BaB2S2O10 [P3221, trigonal] was studied in r2SCAN meta-GGA, where its volume equals 13.3 Å^3/atom. Mg3H21B5 [Cc, monoclinic] was studied in r2SCAN meta-GGA, where its enthalpy of formation equals -0.24 eV atom⁻¹. KCrTi2O6 [C2/m] was studied in r²SCAN+U, where its volume equals 12.5 Å^3/atom. Within DFT (PBE), HfCO4 [I41/amd, tetragonal] is found to have a shear modulus of 111.3 GPa and a Young modulus of 283 GPa. Within r2SCAN meta-GGA, CeCuGe (cerium copper germanide) [P63/mmc, hexagonal] is found to have an enthalpy of formation of -0.70 eV atom⁻¹. Within r2SCAN meta-GGA, PtSb2 [Pnnm] is found to have an enthalpy of formation of -0.52 eV atom⁻¹. As measured, PtSb2 (Pa-3) has a formation enthalpy of -161 kJ/mol, or -0.556 eV per atom (at 298 K, by direct synthesis calorimetry). BeH4P2O4 [P41212, tetragonal] was studied in r²SCAN+rVV10, where its volume equals 10.8 Å^3/atom. In experiments on it, the volume is 11.45 Å³/atom (293 K, diffraction). Within r²SCAN+U+V, SmTbMn2O6 (samarium terbium manganese oxide) [Pmn21, orthorhombic] (element: Mn) is found to have a mean U_LR (r2SCAN) of 6.81 eV and a r2SCAN linear-response inter-site V averaged over the ligands of 0.86 eV. ordered LiGa0.5Al0.5Se2 [I-4, tetragonal] was studied in HSEsol, where its enthalpy of formation equals -1.14 eV atom⁻¹. Within r2SCAN meta-GGA, La2Cu2Br (lanthanum copper bromide) [P-6m2, hexagonal] (non-spin-polarized) is found to have an enthalpy of formation of -0.79 eV atom⁻¹. Within r²SCAN+rVV10, CrPSe3 [P21/m, monoclinic] is found to have a crystal density of 4.75 g/cm3, a formation energy with respect to competing phases of 26 meV atom⁻¹ and an atomization energy per atom of 3.53 eV atom⁻¹. InGaCm2O6 [P21/c] was studied in r2SCAN meta-GGA, where its maximum local moment m_max equals 6.38 μB, its μ_0M_s equals 0.00 T and its magnetic energy difference ΔE = E_other − E_FM (lowest-energy other order) equals -9 meV per magnetic atom. Within r²SCAN+rVV10, Tl2HfF6 (thallium hafnium fluoride) [Fm-3m, cubic] is found to have a volume of 17.7 Å^3/atom. CrAu2 intermetallic [Pnma, orthorhombic] was studied in r2SCAN meta-GGA, where its crystal density equals 14.72 g/cm3, its formation energy with respect to competing phases equals 6 meV atom⁻¹, its atomization energy per atom equals 3.54 eV atom⁻¹ and its DOS(E_F) equals 0.35 per eV per atom. VFe2Co intermetallic [F-43m, cubic] was studied in r2SCAN meta-GGA, where its maximum local moment m_max equals 2.97 μB, its μ_0M_s equals 1.42 T, its absolute spin polarisation at the Fermi level equals 56 % and its magnetic energy difference ΔE = E_other − E_FM (lowest-energy other order) equals 113 meV per magnetic atom. BN [P63/mmc, hexagonal] was studied in DFT (PBE), where its enthalpy of formation equals -1.25 eV atom⁻¹. Experimentally, BN (phase not stated) has a formation enthalpy of -254.4 kJ/mol, or -1.318 eV/atom (298 K).